Q: What does HSE06 give for ScPtZn (space group P31m)?
A: The electronic density of states near the Fermi level (within about 0.4 eV) is 0.547 states/eV per atom.

Task: estimate the HSE06 result for the (110) surface of ScZr2Fe (space group Pnma) (7.7 Å film).
Answer: electronic density of states near the Fermi level (within about 0.2 eV) 0.694 states/eV per atom

Q: What does SevenNet-l3i5 (machine-learned potential) give for the (001) surface plane of Hf2Ni3Cu4 (space group C2/m) (6.0 Å film)?
A: The surface energy per unit area is 1.52 J/m2.

Q: What does HSE06 give for the (001) surface plane of Hf5Ru6Sn (space group Immm) (6.8 Å film)?
A: The calculated E_gap is 0.00 eV.

Q: What does HSE06 give for Fe3Co2Pd (space group P4/mmm)?
A: The electronic density of states near the Fermi level (within about 0.2 eV) is 0.208 states/eV per atom, the degree of spin polarisation around EF is -9.43 % and the largest on-site spin moment is 3.433 Bohr magnetons.

Task: estimate the r2SCAN+D3(BJ) result for the (101) surface plane of ScHf4Rh5 (space group P4/mmm) (12.6 Å film).
Answer: E_vac − EF 3.69 eV

Q: What does PBEsol give for GaAlBAs2P (space group C2) (remark: doubtful: it relaxed to a cell whose proportions differ from the given one's by over 8%)?
A: The directionally averaged hole effective mass (harmonic mean) is 0.221 m0 and the E_mix (ref. GaAlBP3 and GaAlBAs3, both Imm2) is 7.993 meV per atom.

Task: estimate the r2SCAN result for the (110) surface plane of Sc2HfIn3 (space group P4/mmm) (6.7 Å film).
Answer: average nearest-neighbor distance 3.103 Å, slab thickness d between the centres of the outermost atoms 4.665 Å and shortest nearest-neighbor distance 3.062 Å

Task: estimate the PBEsol result for CsReF6 (space group R-3).
Answer: cell parameter a 8.045 Å and unit-cell edge length c 8.049 Å
In experiments on it, a = 7.853 Å (single crystal, 293 K, single-crystal XRD).

Task: estimate the SevenNet-0 (machine-learned potential) result for Zr4NiZn3 (space group P4/mmm).
Answer: GH 14.32 GPa, Hill-averaged Young's modulus 41.20 GPa, C11 120.8 GPa, C12 113.2 GPa, C13 108.9 GPa and C33 112.1 GPa

Task: estimate the HSE06 result for Y2PtAs2 (space group P63mc).
Answer: electronic density of states near the Fermi level (within about 0.2 eV) 0.060 states/eV per atom

Q: What does rMS-RPBEl give for the Co_Fe defect (site 1 of 3) in Fe6Pt3PdNi2 (space group P4/mmm) (16.7% Co)?
A: The electronic density of states near the Fermi level (within about 0.4 eV) is 0.698 states/eV per atom, the degree of spin polarisation around EF is -50.61 %, the total magnetic moment per cell is 19.14 Bohr magnetons and the largest on-site spin moment is 3.019 Bohr magnetons.